Computed values

- tetragonal niobium vanadium phosphide NbV2P (P42/n): DFT-r2SCAN volume 14.0 Å^3/atom
- rhombohedral Mn3Fe26 intermetallic (R3m): DFT-r2SCAN volume 12.1 Å^3/atom
- tetragonal FeWO4Cl (P4/nmm): r2SCAN+U+rVV10 volume 16.4 Å^3/atom
- chalcopyrite AgGaSe2 (I-42d): DFT-r2SCAN volume 24.9 Å^3/atom; vs expt.: volume = 24.42 Å³/atom (diffraction)
- monoclinic calcium ferrate(IV): DFT-HSE06 volume 10.6 Å^3/atom
- monoclinic yttrium(III) nitrate (P21/c): DFT-r2SCAN volume 12.8 Å^3/atom
- AgInI4 (P2/c): r2SCAN+rVV10 volume 35.5 Å^3/atom
- orthorhombic VPt4 intermetallic (Cmmm): DFT-r2SCAN volume 14.9 Å^3/atom
- orthorhombic La3SiTe2 (Fddd): r2SCAN+rVV10 volume 32.8 Å^3/atom
- ullmannite-type IrSbSe: DFT-HSE06 volume 19.8 Å^3/atom
- CsMgI3 (P63/mmc): r2SCAN+U volume 42.0 Å^3/atom
- cubic ordered AlSb0.125As0.875 (F-43m): DFT-r2SCAN volume 23.7 Å^3/atom
- ThCr2Si2-type SrCo2Si2 (I4/mmm): DFT-r2SCAN volume 16.5 Å^3/atom
- monoclinic ordered AgGaSe1.5S0.5 (C2): DFT-r2SCAN volume 23.9 Å^3/atom
- monoclinic titanium tritelluride (P21/m): optB86b-vdW volume 26.9 Å^3/atom
- alpha-antimony(III,V) oxide: DFT-r2SCAN volume 13.0 Å^3/atom; vs expt.: volume = 12.90 Å³/atom (diffraction)
- pyrochlore thulium stannate: DFT-r2SCAN volume 12.4 Å^3/atom
- 4H-BaMnO3 (P63/mmc): r2SCAN+U volume 12.7 Å^3/atom; vs expt.: BaMnO3 (R-3m): volume = 12.93 Å³/atom (diffraction)
- Cr2TiS4 (C2/m): DFT-r2SCAN volume 17.5 Å^3/atom
- Hf2TlC (P63/mmc): DFT-r2SCAN volume 17.8 Å^3/atom
- orthorhombic Y3Au4Zn2 intermetallic (Amm2): DFT-r2SCAN volume 20.8 Å^3/atom
- monoclinic calcium ruthenium boride Ca2Ru3B5 (C2): DFT-r2SCAN volume 13.8 Å^3/atom
- BiSe2 (C2/m): r2SCAN+rVV10 volume 27.8 Å^3/atom
- orthorhombic lithium cuprate (Immm): r2SCAN+U volume 9.7 Å^3/atom; vs expt.: volume = 9.80 Å³/atom (diffraction)
- orthorhombic titanium molybdenum arsenide TiMoAs2 (Pmc21): DFT-r2SCAN volume 16.7 Å^3/atom
- tetragonal hafnium nickel arsenide Hf4Ni3As8 (P-4m2): DFT-r2SCAN volume 16.7 Å^3/atom
- ZrNi4Sn (F-43m): DFT-r2SCAN volume 13.5 Å^3/atom
- triclinic calcium manganese nitride Ca3Mn3N5 (P-1): DFT-r2SCAN volume 13.4 Å^3/atom
- MnNi2 (I41/amd): DFT-r2SCAN volume 11.5 Å^3/atom
- trigonal neodymium ruthenium bromide NdRuBr (P-3m1): vdW-DF-cx volume 27.4 Å^3/atom
- rhombohedral HfZn3Ga3 intermetallic (R-3m): DFT-r2SCAN volume 17.7 Å^3/atom
- Co2MnSi (Imm2): DFT-r2SCAN volume 11.3 Å^3/atom; vs expt.: Co2MnSi (Fm-3m): volume = 11.09 Å³/atom (diffraction)